* Nb2Ta2S7Te in Pm, on the lattice of Nb2Re2S7Te: DFT (LDA) density of states within about 0.4 eV of the Fermi energy 0.640 states/eV per atom
* monoclinic As<sub>2</sub>Sb<sub>2</sub>Se<sub>3</sub>Te<sub>3</sub> in #10: HLE16 hole effective mass (harmonic mean over directions) 0.279 mₑ
* CaZr2Mo in P4/mmm: PET-OMat-S (machine-learned potential) volume per atom 25.1 Å³ per atom
* triclinic Cu<sub>4</sub>GeZn in #2: DFT-PBEsol (remark: doubtful: it relaxed to a cell whose proportions differ from the given one's by over 8%) volume per atom 12.5 Å³ per atom
* orthorhombic In<sub>2</sub>Te in #63, pressurized to 1 GPa: DFT-PBEsol volume per atom 28.6 Å³ per atom
* monoclinic Cu<sub>5</sub>F<sub>8</sub>In in #12: DFT-r2SCAN (remark: doubtful: it relaxed to a cell whose proportions differ from the given one's by over 8%) volume per atom 13.7 Å³ per atom
* Sn2Zn3Se3Te2 in R-3m: PET-MAD-S 1.6 (machine-learned potential) ΔE<sub>f</sub> -0.36 eV per atom
* Sc₂Rh₄Cu₂B in I4/mmm: DFT (LDA) (remark: doubtful: it includes the strain energy of another functional's geometry) ΔE<sub>f</sub> -0.70 eV per atom
* monoclinic Au<sub>7</sub>Ta<sub>5</sub> in #12: DFT-r2SCAN volume per atom 17.3 Å³ per atom
* orthorhombic Ge<sub>2</sub>Hf<sub>2</sub>Pd<sub>4</sub>Si<sub>2</sub>Zr in #71, constrained to the Hf<sub>2</sub>ZrNi<sub>4</sub>Ge<sub>2</sub>Si<sub>2</sub> lattice: DFT-PBEsol density of states within about 0.4 eV of the Fermi energy 0.263 states/eV per atom, Voigt–Reuss–Hill shear modulus 127.9 GPa, Young's modulus (Voigt–Reuss–Hill average) 336.8 GPa, Hill-averaged Poisson ratio 0.317, speed of sound (longitudinal, polycrystalline) 6.437 km s⁻¹, polycrystalline transverse sound velocity 3.335 km s⁻¹
* kyanite (Al<sub>2</sub>O<sub>5</sub>Si) in #2, +1% equibiaxial strain in (001): DFT-PBEsol (remark: doubtful: a label or description may not fit the structure that was computed) hole effective mass (harmonic mean over directions) 2.535 mₑ, energy difference ΔE with respect to the unstrained lattice 1.851 meV per atom, average in-plane stress (tensile positive) 3.524 GPa
* monoclinic C<sub>18</sub>H<sub>10</sub>Br<sub>2</sub>N<sub>2</sub>O<sub>4</sub> in #14, pressurized to 2 GPa: PET-MAD-S 1.6+D3(BJ) (machine-learned potential) volume per atom 9.9 Å³ per atom [lab value: C18H10Br2N2O4 (P21/c) at ambient pressure: volume = 11.17 Å³/atom (298 K, diffraction)]